Computed values

* alpha-CaB4O7: vdW-DF2 volume 10.4 Å^3/atom
* orthorhombic MoI2 in Cmce: RPBE (remark: it relaxed far from the starting structure) E_form -0.38 eV atom⁻¹ [experimental value: formation enthalpy = -105 kJ/mol]
* rutile-type ZnF2: B3LYP (remark: the highest of several in any direction) ωLO(Γ) 483 cm^-1
* dolomite (CaMg(CO3)2): LAK elastic constant C33 122 GPa, elastic constant C44 43.6 GPa, elastic constant C66 72.9 GPa [experimental value: C33 = 113 GPa (dolomite, 298 K), C44 = 39.8 GPa (ultrasonic)]
* monoclinic KEuSiS4 in P2_1: hybrid DFT (HSE06) spin moment of europium 6.15 μ_B
* hexagonal CrH: DFT (PBEsol) magnetic moment 0.00 Bohr magnetons per atom
* tausonite (SrTiO3): MS2 elastic constant C33 351 GPa, elastic constant C44 120 GPa, elastic constant C66 120 GPa [experimental value: C44 = 121.5 GPa (single crystal, 300 K)]
* hexagonal Zr5Ge3 in P6_3/mcm: revPBE E_form -0.79 eV atom⁻¹
* hexagonal YSi2 in P6/mmm: PET-MAD (a learned potential that was trained on r2SCAN), at its own relaxed structure and not DFT's volume 19.2 Å^3/atom [experimental value: volume = 17.71 Å³/atom (diffraction)]
* zircon-type HoVO4: HSE06+D3 B0 153 GPa [experimental value: bulk modulus = 143 GPa (powder, high-pressure X-ray diffraction in argon)]
* Cs3Nb2AsSe11 in Cc: DFT (r2SCAN) cell length a 15.470 Å, lattice constant b 14.119 Å, lattice parameter c 10.371 Å, β 97.72 °
* barite-type PbSO4: HSEsol volume 13.1 Å^3/atom